Simulation summary

In experiments on Bi2Ga4O9 (Pbam), the band gap is 2.75 eV (powder). MS2 gives mullite-type Bi2Ga4O9 a theoretical E_gap of 3.0 eV.
Experiment gives Ag2SO4 (Fddd) a band gap of 3.86 eV (orthorhombic, powder, 300 K, UV-vis-NIR diffuse reflectance). r2SCAN meta-GGA predicts that orthorhombic Ag2SO4 in Fddd has a theoretical E_gap of 1.7 eV.
G0W0 from r²SCAN predicts that KY(TeO3)2 in Pnma, No. 62 (geometry: r2SCAN) has a theoretical E_gap of 5.3 eV.
Experiment gives Cs3Sb2Br9 (P-3m1) an optical gap of 2.5 eV (layered vacancy-ordered perovskite, powder, UV-vis reflectance). SCAN gives cesium antimony bromide (Cs3Sb2Br9) in P-3m1, No. 164 a theoretical E_gap of 2.0 eV.
HSE06 hybrid DFT predicts that spessartine garnet Mn3Al2Si3O12 has a theoretical E_gap of 5.4 eV.
Measurements on RbSb (P212121) find a band gap of 0.88 eV. HISS gives RbSb in P2_12_12_1, No. 19 (geometry optimized at the r²SCAN+rVV10 level) a theoretical E_gap of 1.3 eV.
PBE+D3 predicts that RbH2PO4 in I-42d has a theoretical E_gap of 5.6 eV.
DFT-LDA predicts that Ga2SnGeS6 in Fdd2, No. 43 has a theoretical E_gap of 1.2 eV.
When OsAs2 (Pnnm) is measured, the optical gap is 0.9 eV (298 K, diffuse reflectance). QSGW gives omeiite (OsAs2) in Pnnm, No. 58 (geometry: r2SCAN) a theoretical E_gap of 1.1 eV.
In experiments on PbF2 (Fm-3m), the band gap is 5.0 eV (CaF2 type, approximate). B3LYP gives lead(II) fluoride (PbF2) in Fm-3m, No. 225 a theoretical E_gap of 6.2 eV.
Measurements on Dy4GaSbS9 (Aea2) find a band gap of 2.58 eV (orthorhombic). SCAN gives Dy4GaSbS9 in Aea2, No. 41 (remark: 4f levels left out) a theoretical E_gap of 2.6 eV.
PBE0 predicts that K2NiF4-type distrontium ruthenate has a theoretical E_gap of 2.3 eV.
Experiment gives AgGaS2 (I-42d) a band gap of 2.7 eV (77 K, photoluminescence excitation). r²SCANh gives chalcopyrite silver thiogallate in I-42d, No. 122 a theoretical E_gap of 2.3 eV.
G0W0 from r²SCAN predicts that Cs2SnI6 in Fm-3m (on the r2SCAN+rVV10 structure) has a theoretical E_gap of 1.7 eV.
In the lab, Ga2Se3 (Cc) shows a band gap of 1.96 eV (β, 300 K, indirect, electroabsorption). revPBE+D3 gives β-digallium triselenide in Cc, No. 9 a theoretical E_gap of 1.2 eV.
revPBE+D3 predicts that gadolinium calcium oxyborate (Ca4GdO(BO3)3) in Cm, No. 8 has a theoretical E_gap of 3.5 eV.